Calculated properties

[r²SCAN] CuRhZr₄ (space group P4/mmm): shear modulus = 49 GPa, E-modulus = 131 GPa
[r²SCAN] Ni₂LaB₂ (space group C2/c): shear modulus = 52 GPa, E-modulus = 141 GPa
[r2SCAN+U] Mn₂VO₇P (space group Cm): shear modulus = 36 GPa, E-modulus = 96 GPa
[r2SCAN+rVV10] CaNbO3 (space group Pnma): shear modulus = 83 GPa, E-modulus = 217 GPa
[r²SCAN] WC-type NbN: shear modulus = 225 GPa, E-modulus = 551 GPa; vs lab value: NbN (hexagonal epsilon, P63/mmc): Young's modulus 510 GPa (ceramic, 300 K, ultrasonic measurements); NbN (phase not stated): shear modulus 156 GPa (isotropic average)
[r²SCAN] In₂SrO₄ (space group Pnma): shear modulus = 71 GPa, E-modulus = 184 GPa
[r²SCAN] CoVAs (space group Pnma): shear modulus = 107 GPa, E-modulus = 266 GPa
[r2SCAN+rVV10] GeSiTe₃ (space group P1̄): shear modulus = 8 GPa, E-modulus = 19 GPa
[r²SCAN] Ga₅Pd₁₃ (space group C2/m): shear modulus = 53 GPa, E-modulus = 145 GPa
[r²SCAN] open-framework Si (Si24): shear modulus = 52 GPa, E-modulus = 130 GPa; vs lab value: Si (Fd-3m): shear modulus 64.5 GPa; Si (phase not stated): Young's modulus 165 GPa (melt-infiltrated phase in composite matrix, nanoindentation)
[r2SCAN+rVV10] Tl4As2S5 (space group Cm): shear modulus = 7 GPa, E-modulus = 19 GPa
[r²SCAN] Al₃Ru₂Ni (space group Cmmm): shear modulus = 127 GPa, E-modulus = 316 GPa
[r²SCAN] Pt₂Ca₃ (space group R3̄): shear modulus = 24 GPa, E-modulus = 62 GPa
[r²SCAN] Co₄MgB₄ (space group P4₂/nmc): shear modulus = 101 GPa, E-modulus = 266 GPa
[r²SCAN] AlGePo (space group R3̄m): shear modulus = 15 GPa, E-modulus = 37 GPa
[r2SCAN+U+rVV10] MnVOF5·4H2O (space group P21): shear modulus = 18 GPa, E-modulus = 42 GPa